DFT results

| Crystal | Space group | System | Functional | Result | lab value |
|---|---|---|---|---|---|
| Li2CaTa2O7 | I4/mmm | - | DFT-r2SCAN | CBM effective mass 0.45 m_0 | - |
| Fe3CoNi8 | P2/m | - | EAM (force field) | atomic volume 11.1 A^3/atom | - |
| Li2AsBiO6 | R3 | - | AM05 | CBM effective mass 0.48 m_0 | - |
| TaMo | R-3m | - | PET-OMat-S (machine-learned potential) | energy difference ΔE with respect to the Cmmm ordered configuration -17.50 meV atom⁻¹ | - |
| SrCeO3 | P3m1 | -4.5% biaxial strain in the (0001) plane | DFT-r2SCAN | calculated direct gap Eg,dir 2.389 eV | - |
| ordered Mg0.5Zn0.5O | R3m | - | DFT-PBEsol | calculated direct gap Eg,dir 1.556 eV | Mg0.5Zn0.5O (alloy, P63mc): band gap = 4.5 eV (film) |
| MnZnTe2 | P-4m2 | (001) biaxial strain, ε = -0.75% | DFT-PBEsol | unit-cell edge length a 4.253 Å; cell parameter along the c axis 6.250 Å; theoretical density 5.517 g/cm³; average nearest-neighbor distance ⟨dNN⟩ 2.633 Å; distance from tellurium to the closest atom in its first coordination shell 2.627 Å; maximum distance from Te to its first-shell neighbors 2.650 Å | - |
| alpha-CsCl | Pm-3m | (111) biaxial strain, ε = -0.5% | revPBE+D3 | calculated electronic band gap 5.20 eV | unstrained CsCl (Pm-3m): band gap = 8.3 eV |